crystal, symmetry, system, functional, result, observed
Sc2AsTe, R-3m, -, r2SCAN+rVV10, ratio of the second-greatest to the greatest of the three principal plasma energies 1; share of sunlight that a flat surface absorbs 61 %; transmittance of daylight through a film 10 nm thick 46 %; plasmonic quality −ε1/ε2 at 1064 nm 0.00; reflectance at 1064 nm 30 %; contrast of the reflectance between polarisations at 1064 nm 18 points, -
SnPtTe, Pca21, -, r2SCAN+rVV10, formation energy -0.58 eV per atom, -
clausthalite (PbSe), -, -, HSE06, formation energy -0.61 eV per atom, formation enthalpy -102.9 kJ/mol (298 K)
RbGeB3O7, Pna21, -, r2SCAN, formation energy -2.40 eV per atom, -
BaZnBiAs, I4/mmm, -, r2SCAN+rVV10, bulk modulus 47 GPa, -
Cu2Al2SeS3, C2, -, DD-RSH-CAM with spin-orbit coupling, calculated excess of the least direct gap over the band gap by DD-RSH-CAM 0.00 eV, -
Mg2Rb2S3, C2/m, -, phonons at Γ and the response to a field (r2SCAN), "static permittivity, as AMSET was given it 9.0; polar phonon's effective energy 23 meV", -
RhPtTe3, R-3m, -, r2SCAN+rVV10, volume 23.6 Å³ per atom, -
wurtzite HgSe, P63mc, -, r2SCAN+rVV10, bulk modulus 53 GPa, HgSe (F-43m): bulk modulus 51.66 GPa (ultrasonic elastic constants)
AlMnSm3S7, P63, (12-30) surface, r2SCAN, surface energy 0.77 J/m², -
AgK2Sb, Cmcm, -, "strained cells' levels (r2SCAN, without spin-orbit coupling)", electrons' deformation potential 1.3 eV, -
V2Mg4O9, P-3c1, -, r2SCAN, volume 9.9 Å³ per atom, -
FeCuNa2O4, P2/m, (111) surface, r2SCAN+U, surface energy 0.69 J/m², -
NbZrC2, R-3m, -, PBEsol, logarithmic mean energy of the phonons that couple 36.0 meV; London penetration depth without defects 44 nm; coherence length without defects 162 nm; spread of the superconducting gap over the Fermi surface 29 %; product of λ and the phonons' mean square energy 1238 meV², -
InLa2, P63/mmc, (11-20) surface, PBEsol, surface energy 0.80 J/m², -
CoFe5Ge6, P2/m, -, r2SCAN, shear modulus 73 GPa; Young's modulus 183 GPa, -
half-Heusler RuVSb, -, -, r2SCAN+rVV10, shear modulus 55 GPa; Young's modulus 149 GPa, -
NiO, Fm-3m, -, "Meep, on r2SCAN+U with the gap of HSE06", wire-grid extinction ratio at 365 nm 0.1 dB; wire-grid transmittance at 365 nm 96 %, -
Sc2SbP, P63/mmc, -, "Meep, on r2SCAN", wire-grid extinction ratio at 365 nm 26.1 dB; wire-grid transmittance at 365 nm 65 %, -
PbCo2Zr2, Cmmm, -, "r2SCAN, from the Fermi surface", mean plasma frequency 3.21 eV, -
Sc2SrO4, Cmcm, -, HSE06, calculated least direct gap 4.58 eV, -
Ga2La2Ge3, C2/m, -, "r2SCAN, Reuss's bound at 300 K", Reuss bulk modulus at 300 K by r2SCAN 63.7 GPa, -
ZnBaOS, Cmcm, -, Boltzmann equation in r2SCAN, "share of the lattice thermal conductivity that is tunnelling between modes at 300 K by the Boltzmann equation in r2SCAN 4.82 %; ratio of the best direction's lattice thermal conductivity to the worst's at 300 K by the Boltzmann equation in r2SCAN 1.60; lattice thermal conductivity in its worst direction at 300 K by the Boltzmann equation in r2SCAN 2.56 W/(m K); mean width of the phonons, as a share of their frequency, at 300 K by the Boltzmann equation in r2SCAN 3.14 %; mean lattice thermal conductivity in r2SCAN at 300 K 3.3 W/(m K)", -
Pb3GeO5, P21, -, "r2SCAN, at 300 K with vibrations", volume at 300 K with vibrations by r2SCAN 17.45 Å³ per atom, volume 16.69 Å³/atom (diffraction)